Within PET-OMat-S (machine-learned potential), GeSi5N8 [Pm] (-1.6% biaxial strain in the (001) plane) is found to have a mean atomic volume of 10.7 Å³ per atom.
monoclinic ZnWO$_{4}$ (+1% uniaxial strain parallel to [010]) was studied in DFT-PBE, where its mean atomic volume equals 11.5 Å³ per atom. In experiments on unstrained ZnWO4 (P2/c), the volume is 11.07 Å³/atom (293 K, diffraction).
LiAg$_{3}$Cl$_{2}$Br$_{2}$ [P4mm] (-1% uniaxial strain parallel to [100]) was studied in DFT-PBE, where its mean atomic volume equals 22.9 Å³ per atom.
SnGeSi$_{2}$O$_{8}$ [P3] (at 8 gigapascals) was studied in MACE-MPA-0+D3(BJ) (machine-learned potential), where its mean atomic volume equals 15.8 Å³ per atom.
InGa$_{2}$AlP$_{4}$ [Amm2] (-3% biaxial strain parallel to (100)) was studied in MACE-MPA-0 (machine-learned potential), where its mean atomic volume equals 21.5 Å³ per atom.
Ti$_{2}$Pt$_{2}$GeSi [R3m] was studied in PET-MAD-S 1.6+D3(BJ) (machine-learned potential), where its mean atomic volume equals 16.9 Å³ per atom.
Ba2ZrTiO6 [P4/mmm] (-1.2% biaxial strain in the (001) plane) was studied in rigid-ion Morse (force field), where its mean atomic volume equals 13.6 Å³ per atom.
antifluorite Mg$_{2}$Pb (+2% uniaxial strain parallel to [110]) was studied in PET-OMat-S (machine-learned potential), where its mean atomic volume equals 27.8 Å³ per atom. When unstrained Mg2Pb (Fm-3m) is measured, the volume is 26.62 Å³/atom (diffraction).
Sn$_{2}$GeSiO$_{8}$ [Cmm2] (-2.4% biaxial strain parallel to (010)) was studied in SevenNet-0 (machine-learned potential), where its mean atomic volume equals 10.2 Å³ per atom.
Within DFT-PBE, Al$_{3}$N$_{2}$As [P3m1] is found to have a mean atomic volume of 13.9 Å³ per atom.
Na6LiAgS4 [C2/m] (+2% biaxial strain in the (010) plane) was studied in PET-OMat-S (machine-learned potential), where its mean atomic volume equals 24.1 Å³ per atom.
CdSnGe$_{2}$O$_{7}$ [C2] (+1% uniaxial strain parallel to [100]) was studied in DFT-PBEsol, where its mean atomic volume equals 13.0 Å³ per atom.
YSc$_{2}$Al$_{3}$N$_{6}$ [C2/m] (+2% biaxial strain parallel to (001)) was studied in PET-OMAD-S (machine-learned potential), where its mean atomic volume equals 10.8 Å³ per atom.
Within PET-OMat-S (machine-learned potential), Ba$_{2}$HfZrO$_{6}$ [P4/mmm] is found to have a mean atomic volume of 15.0 Å³ per atom.
Within PBE+U, Sr$_{2}$Mn$_{2}$VF$_{12}$ [P-1] is found to have a mean atomic volume of 15.3 Å³ per atom.
B1 RbCl was studied in DFT (LDA), where its mean atomic volume equals 32.4 Å³ per atom. In the lab, RbCl (Fm-3m) shows a volume of 35.63 Å³/atom (diffraction).
Ga$_{3}$AlN$_{2}$As$_{2}$ [P3m1] (at 2.5 gigapascals) was studied in DFT-PBE, where its mean atomic volume equals 16.8 Å³ per atom.
Hf2ZrTiO8 [Pmm2] (at 1.5 GPa) was studied in DFT-PBEsol, where its mean atomic volume equals 10.6 Å³ per atom.
H$_{4}$MnO$_{2}$BrCl [Cm] was studied in DFT-PBE, where its mean atomic volume equals 15.3 Å³ per atom.
Within DFT-PBEsol, MoCo$_{2}$ [P6$_{3}$/mmc] is found to have a mean atomic volume of 11.6 Å³ per atom.
ZrTi3O8 [C222] was studied in PET-OMat-S (machine-learned potential), where its mean atomic volume equals 12.4 Å³ per atom.
ordered In$_{0.5}$Ga$_{0.5}$P [Pmn2$_{1}$] was studied in DFT (LDA), where its mean atomic volume equals 22.0 Å³ per atom.
Within DFT-PBEsol, MnAuNiIn [F-43m] is found to have a mean atomic volume of 15.4 Å³ per atom.
Ag3Sb [Pmm2] (+0.8% uniaxial strain along [100]) was studied in SevenNet-l3i5 (machine-learned potential) (remark: doubtful: it relaxed to a cell whose proportions differ from the given one's by over 8%), where its mean atomic volume equals 20.4 Å³ per atom. When unstrained Ag3Sb (Pmm2) is measured, the volume is 18.93 Å³/atom (diffraction).
Within DFT-PBE, NaCl-type BaO is found to have a mean atomic volume of 22.1 Å³ per atom.
Within PET-OMat-S (machine-learned potential), Ta3CN2 [Amm2] (+0.75% uniaxial strain along [010]) is found to have a mean atomic volume of 11.8 Å³ per atom.
Within DFT-PBEsol, ordered Mg$_{0.5}$Zn$_{0.5}$O [P3m1] (+1.5% uniaxial strain parallel to [0001]) is found to have a mean atomic volume of 11.9 Å³ per atom.
SrEuAu$_{2}$ [Pnma] was studied in PBE+U, where its mean atomic volume equals 29.6 Å³ per atom.
Within rev-vdW-DF2, Ge$_{2}$Ga$_{2}$Te$_{5}$ [R3m] is found to have a mean atomic volume of 27.3 Å³ per atom.
Within DFT-PBEsol, tetragonal SrSnO$_{3}$ [I4/mcm] is found to have a mean atomic volume of 13.2 Å³ per atom. Experimentally, SrSnO3 (Pnma) has a volume of 13.07 Å³/atom (diffraction).
Within DFT (LDA), rhombohedral FeF$_{3}$ [R-3c] (+3% biaxial strain parallel to (0001)) (remark: doubtful: it relaxed to a cell whose proportions differ from the given one's by over 8%) is found to have a mean atomic volume of 12.9 Å³ per atom. In experiments on unstrained FeF3 (R-3c), the volume is 12.98 Å³/atom (diffraction).
Within PBE+SOC, Sn3PbSe2Te2 [I4/mmm] (+3% biaxial strain in the (001) plane) is found to have a mean atomic volume of 32.6 Å³ per atom.